Simulation summary

r2SCAN meta-GGA predicts that ordered Hf1.75Zr0.25O in Cm has a density of states N(E) averaged over approximately EF ± 0.4 eV of 0.334 states/eV per atom, a highest zone-center phonon frequency of the computed cell of 449.9 cm⁻¹ and a mixing enthalpy with respect to Pnnm Zr2O and Pnnm Hf2O of 0.853 meV/atom.
GGA-PBEsol gives Na3PTe4 in I-43m a cell volume per atom of 29.1 Å^3/atom.
r2SCAN+SOC gives Y4HfZrN6 in C2/m (-2.4% biaxial strain in the (001) plane) a density of states N(E) averaged over approximately EF ± 0.4 eV of 0.182 states/eV per atom, a strain energy of 22.43 meV/atom and a mean in-plane stress σ∥ (positive = tensile) of -11.47 GPa.
AM05 gives AgCuSc2Se4 in I-42m (+0.75% axial strain in the [001] direction) a cell volume per atom of 25.3 Å^3/atom.
GGA-PBEsol predicts that ordered InP0.2Sb0.8 in I-4 has a minimum optical phonon frequency ω_min at the Γ point (imaginary modes negative) of 47.43 cm⁻¹.
SevenNet-l3i5 (machine-learned potential) gives ordered Mg0.125Zn0.875S in P3m1 a GH of 27.30 GPa, a Young's modulus (Voigt–Reuss–Hill average) of 72.02 GPa, an elastic stiffness coefficient c11 of 104.9 GPa, an elastic stiffness coefficient c12 of 51.79 GPa, an elastic stiffness coefficient c13 of 41.23 GPa and an elastic stiffness coefficient c33 of 118.1 GPa.
r2SCAN meta-GGA predicts that FeCo2Ga in Fm-3m ((001)-plane biaxial strain: +0.8%) has a cell volume per atom of 11.5 Å^3/atom. Experimentally, unstrained FeCo2Ga (Fm-3m) has a volume of 11.80 Å³/atom (diffraction).
PBEsol+D3(BJ) gives CsSrInCl6 in P312 (remark: doubtful: it includes the strain energy of another functional's geometry) a ΔHf of -1.90 eV per atom.